DFT results

[PBEsol+U] AmRbCO₅ (P6₃/mmc): largest local spin magnetic moment μ_spin = 3.429 Bohr magnetons
[r2SCAN+rVV10] ilmenite nickel titanium trioxide (remark: not the ground state): largest local spin magnetic moment μ_spin = 1.653 Bohr magnetons; vs observed: ordered moment = 2.25 μB (powder, for Ni, neutron diffraction)